Computed values

Task: estimate the rVV10 result for Pd on the Ni site (Pd$_\text{Ni}$) in HfNiSi$_{2}$ (Pmn2$_{1}$) (25% Pd-doped).
Answer: near-Fermi-level density of states (DOS, window half-width ≈ 0.4 eV) 0.310 states/eV per atom

When BaTiO3 (R3m) is measured, a = 5.656, c = 6.953 Å (diffraction).
Task: estimate the PBE result for rhombohedral BaTiO$_{3}$ (R3m).
Answer: a 5.740 Å and unit-cell parameter c 7.087 Å

Q: What does PET-MAD-S 1.6+D3(BJ) (machine-learned potential) give for HfSi$_{2}$N$_{4}$ (P2$_{1}$/m)?
A: The heat of formation is -1.39 eV/atom.

Q: What does PBEsol give for a Hf$_{3}$Sb$_{2}$S$_{3}$(10$\bar{1}$0) slab (P$\bar{6}$2m) (thickness t = 6.2 Å)?
A: The WF is 3.61 eV.